Simulation summary

## CdPbS<sub>2</sub> (P4/mmm)
r2SCAN+SOC results
volume: 23.4 Å³/atom

## ZrSi2 (Cmcm), at 10 GPa
SevenNet-l3i5 (machine-learned potential) results
volume: 15.7 Å³/atom
expt.: ZrSi2 (Cmcm) at ambient pressure: volume = 16.71 Å³/atom (diffraction)

## TlCuPtSc (F-43m)
DFT-HSE06 results
volume: 17.5 Å³/atom

## SnCuAu<sub>2</sub> (Fm-3m), at 4 gigapascals
DFT-HSE06 results
volume: 17.2 Å³/atom

## Ga<sub>2</sub>CuFe (P4/mmm), uniaxial strain ε = -2.4% along [001]
DFT (LDA) results
remark: doubtful: it relaxed to a cell whose proportions differ from the given one's by over 8%
volume: 11.9 Å³/atom

## FeMn<sub>5</sub>C<sub>2</sub> (Pmn2<sub>1</sub>)
SevenNet-l3i5 (machine-learned potential) results
volume: 9.2 Å³/atom

## Cr<sub>2</sub>ScGe<sub>2</sub> (I4/mmm), (001) biaxial strain, ε = -0.5%
SOGGA results
volume: 15.4 Å³/atom

## HfZr2PdNi3As4 (Pm)
DFT-r2SCAN results
volume: 16.5 Å³/atom

## Pt<sub>2</sub>SnSSe<sub>5</sub> (P3m1)
rev-vdW-DF2 results
volume: 22.0 Å³/atom

## BeTe (F-43m), -2.4% uniaxial strain along [110]
GFN1-xTB (tight binding) results
volume: 21.1 Å³/atom

## MgSn<sub>2</sub>PbS<sub>4</sub> (P2/m)
DFT-PBEsol results
volume: 22.9 Å³/atom

## Ti<sub>3</sub>SbO<sub>2</sub> (P-3m1), at 3 gigapascals
PET-OMat-S (machine-learned potential) results
volume: 12.8 Å³/atom

## AlInPAs (P3m1)
PET-OMat-S (machine-learned potential) results
volume: 24.9 Å³/atom

## ZrAu<sub>3</sub>NaTe<sub>4</sub> (P-43m)
DFT-r2SCAN results
volume: 31.1 Å³/atom

## carbon tetrafluoride phase II
HSE06+D3 results
volume: 13.2 Å³/atom
expt.: volume = 13.32 Å³/atom (diffraction)

## SnInCu<sub>2</sub>Ni<sub>2</sub> (P-6m2)
DFT-PBEsol results
volume: 14.0 Å³/atom

## In<sub>3</sub>Ca<sub>7</sub>O<sub>2</sub> (Cmmm), at 1 gigapascals
DFT-PBEsol results
volume: 22.6 Å³/atom

## NiCo<sub>5</sub>Ir (I4mm)
DFT-PBEsol results
volume: 11.0 Å³/atom

## HgPb<sub>2</sub>SeTe<sub>2</sub> (Imm2)
vdW-DF-cx results
volume: 30.4 Å³/atom

## TiV<sub>4</sub>C<sub>5</sub> (R-3m), (0001) biaxial strain, ε = +1%
r2SCAN+D3(BJ) results
volume: 9.1 Å³/atom

## Co<sub>3</sub>Ni (P4/mmm)
DFT-r2SCAN results
volume: 10.9 Å³/atom

## tellurium (Te) (Pm-3m)
PET-OMAD-S (machine-learned potential) results
volume: 31.1 Å³/atom
expt.: Te (P3121): volume = 34.00 Å³/atom (diffraction)

## Ga<sub>3</sub>InB<sub>4</sub>Se<sub>8</sub> (P3m1)
HSE06+D3 results
volume: 20.7 Å³/atom

## Al<sub>3</sub>Au<sub>5</sub> (Cmmm)
HSE12s+SOC results
volume: 16.3 Å³/atom

## PtCo<sub>8</sub>Nb<sub>3</sub> (P3m1), at 6 gigapascals
PET-OMat-S (machine-learned potential) results
volume: 12.2 Å³/atom

## NiMoF6 (R-3)
MACE-MPA-0 (machine-learned potential) results
volume: 14.3 Å³/atom

## NiCoPt (P3m1)
N12 results
volume: 12.4 Å³/atom

## CdUO<sub>4</sub> (R-3m), (0001) biaxial strain, ε = +1.5%
r2SCAN+SOC results
volume: 12.7 Å³/atom
expt.: unstrained CdUO4 (Cmmm): volume = 14.09 Å³/atom (diffraction)

## NbHfBa<sub>2</sub>O<sub>6</sub> (Fm-3m), (111) biaxial strain, ε = +3%
DFT-PBEsol results
volume: 14.4 Å³/atom

## Ge<sub>7</sub>Si (P-4m2)
DFT-r2SCAN results
volume: 22.4 Å³/atom

## Zn<sub>4</sub>AuLi<sub>3</sub>Pd<sub>4</sub>Ba<sub>4</sub> (R3m)
BEEF-vdW results
volume: 25.6 Å³/atom

## AuAgEu<sub>2</sub>As<sub>2</sub> (P-6m2), uniaxial strain ε = +2% along [1-100]
DFT-PBEsol results
volume: 22.5 Å³/atom